Zr2Pt2GaSb in Pmn21; r2SCAN+D3; density 10.34 g/cm³; formation energy with respect to competing phases -91 meV atom⁻¹
Fe2S3 in P-4; r2SCAN; mean atomic volume 22 Å³/atom
YSc2Ge in I-4; r2SCAN; maximum local magnetic moment 0.55 Bohr magnetons; μ_0M_s 0.33 T; magnitude of the spin polarization at the Fermi level 37 %; min(E_non-FM) − EFM 18 meV per magnetic atom
GdNbN2S in Cmcm; PBE; mean atomic volume 16 Å³/atom
V₃Al in P4/mmm, No. 123; r2SCAN; total magnetic moment per atom 0.0 μB per atom
Th₂Ni₃S₂ in R-3m, No. 166; r2SCAN; total magnetic moment per atom 0.0 μB per atom
Zr5Os3O in P63/mcm; r2SCAN; formation energy with respect to competing phases 127 meV atom⁻¹; D(EF) 0.90 per eV per atom
BeB2C2 in Pmmn; PBE; enthalpy of formation -0.1 eV/atom
KMoF₄ in P2₁/c, No. 14; r2SCAN+U; mean atomic volume 16 Å³/atom
LiCaSb in Pnma; r2SCAN; density 3.80 g/cm³; E_coh 3.18 eV/atom
BPN₂F₂ in P2₁, No. 4; optB86b-vdW; density 2.73 g/cm³; formation energy with respect to competing phases 40 meV atom⁻¹
KCaO₆(O₂) in I-4c2, No. 120; r2SCAN; total magnetic moment per atom 0.1 μB per atom
RbCuNi₂S₄ in C2/m, No. 12; r2SCAN; total magnetic moment per atom 0.0 μB per atom
TlSr₂RuO₆ in C2/m, No. 12; r2SCAN; total magnetic moment per atom 0.0 μB per atom
Ba₂FeWO₆ in I4/mmm, No. 139; r2SCAN+U; maximum local magnetic moment 3.31 Bohr magnetons; μ_0M_s 0.00 T; min(E_non-FM) − EFM -45.9 meV per magnetic atom; vs experiment: Ba2FeWO6 (I4/m): ordered moment = 3.49 μB (for Fe, 10 K, neutron powder diffraction)
Ti3O3(BO3) in P63/m; PBE; enthalpy of formation -2.7 eV/atom
NbRhSb in F-43m, No. 216; PBE; theoretical VBM–CBM gap 0.0 eV
KAuS in Cmcm, No. 63; HSE06 with spin-orbit coupling; ΔEg (smallest vertical gap minus band gap, HSE06 with SOC) 0.25 eV; spin–orbit lowering of the HSE06 gap Eg 0.15 eV
KSiB₆P in R3m, No. 160; r2SCAN+rVV10; total magnetic moment per atom 0.0 μB per atom
CsCd₃ScTe₅ in R3m, No. 160; HSE06; theoretical VBM–CBM gap 1.8 eV
Hf2Fe3Zn in P63/mmc; r2SCAN; mean atomic volume 15 Å³/atom
LaAu2 in P6/mmm; r2SCAN; density 12.14 g/cm³; E_coh 4.48 eV/atom; D(EF) 0.725 per eV per atom
NaMnVO₄ in R-3, No. 148; r2SCAN+U; maximum local magnetic moment 4.15 Bohr magnetons; μ_0M_s 0.00 T; min(E_non-FM) − EFM -58.7 meV per magnetic atom
Cs₃Cr₃Hg₄Sb₅ in Amm2, No. 38; r2SCAN; enthalpy of formation -0.2 eV/atom